LuInOSe2 in P4/nmm, #129 was studied in DFT-PBEsol, where its bulk modulus equals 80 GPa. Within PET-OMAD-S (machine-learned potential), Sr2MgLi in P4mm, #99 is found to have a lowest optical phonon at the zone centre (negative if imaginary) of 58.28 cm⁻¹. Within SevenNet-l3i5 (machine-learned potential), BaIrSiO6 in P312, #149 (ε_[11-20] = -1%, uniaxial) (remark: without LO-TO splitting) is found to have a highest zone-center phonon frequency of 700 cm⁻¹. HfV5Sn2 in P-4m2, #115 was studied in optB88-vdW, where its density of states within about 0.2 eV of the Fermi level equals 1.329 states/eV per atom. Ga3N2As in P3m1 (+2% biaxial strain in the (10-10) plane) was studied in HSEsol, where its density of states within about 0.4 eV of the Fermi level equals 0.073 states/eV per atom and its mean in-plane stress, positive in tension equals 5.320 GPa. Sr3CaCl8 in I4/mmm was studied in SevenNet-0 (machine-learned potential), where its shear modulus (Hill average) equals 13.20 GPa, its Young's modulus (Hill average) equals 35.34 GPa, its elastic constant C11 equals 73.17 GPa, its elastic constant C12 equals 19.18 GPa, its elastic constant C13 equals 17.86 GPa and its elastic constant C33 equals 72.25 GPa. Within BEEF-vdW, KRbSe in F-43m, #216 (remark: doubtful) is found to have a hole mass (harmonic mean over directions) of 2.992 m_e. Within SevenNet-0 (machine-learned potential), LaMnGa in P4/nmm, #129 (remark: not the ground state) is found to have a bulk modulus of 45 GPa. Within DFT-r2SCAN, molybdenum diarsenide in C2/m, #12 (initial structure: C2) is found to have a transverse speed of sound in a polycrystal of 3.446 km/s and an elastic Debye temperature of 442.6 K. CdIrF6 in R-3, #148 was studied in DFT (LDA), where its net magnetic moment equals 0.12 μB per atom. Experimentally, BeO (P63mc) has a volume of 6.90 Å³/atom (diffraction). wurtzite beryllium monoxide in P6_3mc, #186 was studied in PET-OMAD-S+D3(BJ) (machine-learned potential), where its volume equals 6.8 Å³ per atom. VWTi2Si4 in Pmm2, #25 was studied in DFT-r2SCAN, where its formation energy equals -0.32 eV per atom. Within PET-OMat-S (machine-learned potential), Ta2Al3Co3 in C222 is found to have a highest zone-centre vibration of the computed cell of 393.6 cm⁻¹. Within optB88-vdW, Si2Ge3C in Imm2, #44 is found to have a density of states within about 0.4 eV of the Fermi level of 0.048 states/eV per atom. In experiments on unstrained TiSi2 (Fddd), the band gap is 0 eV (a metal, no gap). C54 titanium disilicide (-1% equibiaxial strain in (010)) was studied in HISS, where its theoretical band gap equals 0.00 eV. HfV3 in Fm-3m, #225 was studied in r2SCAN+SOC, where its formation energy equals 0.19 eV per atom. BeCd2Te3 in P3m1, #156 (-1.2% equibiaxial strain in (0001)) was studied in DFT-r2SCAN, where its lowest optical phonon at the zone centre (negative if imaginary) equals 20.31 cm⁻¹, its mean electronic relative permittivity equals 7.376 and its long-wavelength refractive index (mean over directions) equals 2.716. ScCo4Zn in F-43m, #216 (ε_[111] = +3%, uniaxial) was studied in DFT-PBEsol, where its density of states within about 0.2 eV of the Fermi level equals 1.256 states/eV per atom, its spin polarisation near the Fermi level equals -64.15 %, its largest spin moment on one atom equals 1.292 μB, its energy relative to the unstrained cell equals 5.722 meV/atom and its uniaxial stress, positive in tension equals 5.172 GPa. Within DFT-PBEsol, Ta2MoLi in P4/mmm (on the lattice of Ta2MoZn) is found to have a resistivity times mean free path, ρλ (in the basal plane) of 7.950 10⁻¹⁶ Ω m² and a resistivity times mean free path, ρλ (along c) of 9.976 10⁻¹⁶ Ω m². Mg3Y2Hf in P4/mmm, #123 was studied in PET-OMAD-S (machine-learned potential), where its formation energy equals 0.03 eV per atom. Sn2PbO6 in Cm, #8 was studied in DFT-r2SCAN, where its density equals 7.453 g/cm³, its mean distance to the nearest neighbour equals 2.074 Å, its lattice constant a equals 15.21 Å, its lattice constant b equals 3.252 Å, its lattice constant c equals 4.880 Å and its β of the conventional cell equals 93.29 °. Within DFT-PBEsol, AgGaSO5 in C2/c, #15 is found to have a transverse speed of sound in a polycrystal of 2.262 km/s and an elastic Debye temperature of 334.6 K. B8 baria was studied in AM05, where its lowest optical phonon at the zone centre (negative if imaginary) equals 83.09 cm⁻¹. Within DFT-PBEsol, Ba2HfMnO6 in Fm-3m, #225 (remark: not the ground state; doubtful) is found to have a hole mass (harmonic mean over directions) of 3.644 m_e.